Simulation summary

1. BaSrZr2Nb2Ge2O2 (space group P4/nmm): DFT-r2SCAN enthalpy of formation -1.54 eV/atom
2. ordered Ga0.5Al1.5O3 (space group Cm), Au_i: r²SCAN, against HSE06's band edges position of the defect's donor level below E_CBM 1.30 eV, defect acceptor level above the valence band edge 4.40 eV, depth ΔE of the deepest defect level from the closer of Ec and Ev 1.30 eV
3. HfCl2 (space group R3m): r²SCAN+rVV10 magnetic moment per atom 0.00 Bohr magnetons per atom
4. BN2O4Rb2Y3 (space group R-3m): r²SCAN0 enthalpy of formation -2.51 eV/atom
5. As7Ho2Ni12 (space group P-6): DFT-r2SCAN mean atomic volume 13.5 A^3/atom
6. Hf3O6Sc (space group Cmm2): DFT-r2SCAN rigidity modulus 132 GPa, Young modulus 337 GPa
7. LiV4Zn3 (space group C2/m): DFT-r2SCAN ρ 6.28 g/cm3, energy relative to the most stable decomposition products 67 meV per atom, cohesive energy (E_coh) 3.12 eV/atom, Fermi-level density of states 0.58 per eV per atom
8. BaMg3GeN4 (space group P-1): DFT-r2SCAN ρ 4.60 g/cm3, energy relative to the most stable decomposition products -51 meV per atom, cohesive energy (E_coh) 4.23 eV/atom
9. BaO3Ta (space group Pm-3m), slab: large: RPBE RPBE adsorption energy of H -1.45 eV
10. Al3Ca (0001) surface (space group P6_3/mmc): DFT-r2SCAN surface energy σ 0.88 J/m2
11. chalcopyrite As2MgSi (space group I-42d): DFT-HSE06 calculated minimum direct energy gap 1.82 eV, calculated electronic band gap Eg with SOC included 1.77 eV, ρ 3.59 g/cm3, energy relative to the most stable decomposition products -13 meV per atom; vs experiment: band gap 1.83 eV
12. Ca2Cs2O12S3 (space group P2_13): DFT-r2SCAN K0 37 GPa